Simulation summary

calcite-type scandium borate
functional: AM05
calculated band gap: 4.26 eV

ordered Ge1.5Si1.5N4 (C2), uniaxial [001] strain of -3%, laterally clamped
functional: HSE06@PBE
calculated band gap: 4.71 eV

ordered Mg0.5Zn0.5S0.75Se0.25 (P3m1)
functional: GW (G0W0@PBE)
calculated band gap: 2.93 eV

NbOS (Cmmm), 3 GPa
functional: GGA-PBE
calculated band gap: 0.00 eV

CuAgCl2 (P3m1), (0001) biaxial strain, ε = -2.4%
functional: GGA-PBE
calculated band gap: 0.32 eV

CuPt-ordered GaP0.5As0.5, under uniaxial strain of +1.6% in the [0001] direction
functional: PBEsol+SOC
calculated band gap: 0.49 eV
measured: unstrained GaP0.5As0.5 (alloy, F-43m): band gap = 2.0 eV (300 K)

In3GaSe4 (P3m1), +1% biaxial strain in the (11-20) plane
functional: PBE+D3(BJ)
calculated band gap: 0.34 eV

Ag2Au2TeSe (Amm2)
functional: PW91
remark: doubtful: it relaxed to a cell whose proportions differ from the given one's by over 8%
calculated band gap: 0.00 eV

Ag3LaSi2 (P6/mmm)
functional: r2SCAN meta-GGA
calculated band gap: 0.00 eV

Nb2Ti2CN3 (Pmmm), (100) biaxial strain, ε = +2%
functional: GGA-PBEsol
calculated band gap: 0.00 eV

Ge2InSbTe5 (R3m)
functional: HSE06 hybrid DFT
calculated band gap: 0.00 eV

ordered Cd0.75Hg0.25S (P3m1), under uniaxial strain of -2% in the [11-20] direction
functional: r2SCAN meta-GGA
calculated band gap: 0.88 eV

In2GaAlSe6 (R3), +3% uniaxial strain along [0001], other dimensions held
functional: r2SCAN meta-GGA
calculated band gap: 0.00 eV

ordered PbS0.5Se0.5 (R-3m)
functional: rev-vdW-DF2
calculated band gap: 0.41 eV
measured: PbS0.5Se0.5 (alloy, Fm-3m): band gap = 0.33 eV (300 K)

PtPd2Li2SN8 (C2/m)
functional: r2SCAN meta-GGA
calculated band gap: 0.00 eV

paraelectric lithium niobate
functional: HSE06@PBE
calculated band gap: 4.55 eV
measured: LiNbO3 (R3c): optical gap = 3.78 eV (single crystal, indirect, non-reduced crystal, optical absorption)